DFT results

formula & space group & case & method & remark & result & observed \\
\hline
hexagonal TaSnSe2 & #187 & - & GGA-PBEsol & - & D(E) averaged from about 0.4 eV below to about 0.4 eV above EF 0.385 states/eV per atom & - \\
β-MoB2 & R-3m & Mg substituting for Mo, 1 in 8 & LDA & - & D(E) averaged from about 0.4 eV below to about 0.4 eV above EF 0.235 states/eV per atom & - \\
cubic CuSbF6 & #225 & substitutional Bi on the Sb site, 1 in every 4 substituted & EV93 & - & D(E) averaged from about 0.4 eV below to about 0.4 eV above EF 0.232 states/eV per atom; degree of spin polarisation around EF -81.51 %; total magnetic moment per cell 2 μ_B; max. atomic spin moment ms 0.520 μ_B & - \\
L12 Ag3In & - & substitutional Ni on the Ag site, with 4.17% nickel & HSE06 & doubtful & D(E) averaged from about 0.4 eV below to about 0.4 eV above EF 0.286 states/eV per atom & - \\
tetragonal WGe2 & #139 & substitutional Ag on the Ge site, 1 in every 18 substituted & r²SCAN & - & D(E) averaged from about 0.4 eV below to about 0.4 eV above EF 0.315 states/eV per atom & - \\
triclinic Cu4NiSi2S7 & #1 & - & HSE06 & - & D(E) averaged from about 0.4 eV below to about 0.4 eV above EF 0.008 states/eV per atom; max. atomic spin moment ms 1.456 μ_B & - \\
trigonal Ta3TiV2C6 & #156 & neutral Ti-on-Ta antisite defect (site 1 of 3), supercell size: 48 atoms & GGA-PBEsol & - & D(E) averaged from about 0.4 eV below to about 0.4 eV above EF 0.402 states/eV per atom & - \\
hexagonal Cu6InSn & #187 & substitutional Ni on the Cu site (site 2 of 2), 1 in every 18 substituted & r²SCAN+SOC & doubtful & D(E) averaged from about 0.4 eV below to about 0.4 eV above EF 0.295 states/eV per atom & - \\
fct CoPt & - & substitutional Cr on the Pt site, with 12.5% chromium & r²SCAN & - & D(E) averaged from about 0.4 eV below to about 0.4 eV above EF 0.954 states/eV per atom; degree of spin polarisation around EF -40.97 %; total magnetic moment per cell 21.52 μ_B; max. atomic spin moment ms 2.717 μ_B & - \\
hexagonal BaLaPt8B2 & #191 & neutral B-on-Pt antisite defect (6-fold site), supercell size: 36 atoms & MS-B86bl & - & D(E) averaged from about 0.4 eV below to about 0.4 eV above EF 0.386 states/eV per atom & - \\
cubic Na16Ba6N & #229 & neutral Ba interstitial, supercell size: 46 atoms & GGA-PBEsol & - & D(E) averaged from about 0.4 eV below to about 0.4 eV above EF 0.808 states/eV per atom & - \\
hexagonal Sc3Ni2In4 & #174 & substitutional Ga on the In site (11-fold site), 1 in every 12 substituted & HSE06 & - & D(E) averaged from about 0.4 eV below to about 0.4 eV above EF 0.272 states/eV per atom & - \\
rhombohedral CoTl2GeO6 & #146 & - & HSE06 & - & D(E) averaged from about 0.4 eV below to about 0.4 eV above EF 0.018 states/eV per atom; max. atomic spin moment ms 2.690 μ_B & - \\
rhombohedral CuFeSb & #166 & - & HSE06 & - & D(E) averaged from about 0.4 eV below to about 0.4 eV above EF 0.357 states/eV per atom; degree of spin polarisation around EF -22.57 %; max. atomic spin moment ms 2.948 μ_B & CuFeSb (P4/nmm): ordered moment = 1.5 μB (for Fe, neutron powder diffraction) \\
6H-BaFeO3 & #194 & - & optPBE-vdW & - & D(E) averaged from about 0.4 eV below to about 0.4 eV above EF 0.273 states/eV per atom; degree of spin polarisation around EF -68.34 %; max. atomic spin moment ms 3.502 μ_B & - \\
tetragonal LaFeCoB2 & #119 & - & LDA & doubtful: the average over energy may be far from the value at the Fermi level itself, and can even change the other way & D(E) averaged from about 0.4 eV below to about 0.4 eV above EF 0.595 states/eV per atom & - \\
triclinic TiSn2PtSe8 & #1 & neutral vacancy on the Se sublattice (site 7 of 8), supercell size: 24 atoms & GAM & - & D(E) averaged from about 0.4 eV below to about 0.4 eV above EF 0.389 states/eV per atom & - \\
monoclinic Sc4AsSb2Bi & #10 & - & r²SCAN+SOC & - & D(E) averaged from about 0.4 eV below to about 0.4 eV above EF 0.177 states/eV per atom & - \\
hexagonal MoIr3 & #194 & substitutional Nb on the Mo site, with 16.7% niobium & HSE06 & - & D(E) averaged from about 0.4 eV below to about 0.4 eV above EF 0.446 states/eV per atom & - \\
orthorhombic ZrNiSi & #62 & neutral vacancy on the Si sublattice, supercell size: 24 atoms & MS-PBEl & - & D(E) averaged from about 0.4 eV below to about 0.4 eV above EF 0.566 states/eV per atom & - \\
Mg3ScZn8 & P3m1 & neutral Zn vacancy (site 3 of 4), 36-atom cell & BEEF-vdW & - & D(E) averaged from about 0.4 eV below to about 0.4 eV above EF 0.381 states/eV per atom & - \\
tetragonal La5GaSe4 & #87 & - & r²SCAN+SOC & - & D(E) averaged from about 0.4 eV below to about 0.4 eV above EF 0.452 states/eV per atom & - \\
Ta4GaGeC2 & P-6m2 & Zr substituting for Ta (site 2 of 2), 1 in 16 & r²SCAN & - & D(E) averaged from about 0.4 eV below to about 0.4 eV above EF 0.389 states/eV per atom & - \\
TaVN & P3m1 & neutral N vacancy, 27-atom cell & HSEsol & - & D(E) averaged from about 0.4 eV below to about 0.4 eV above EF 0.438 states/eV per atom & - \\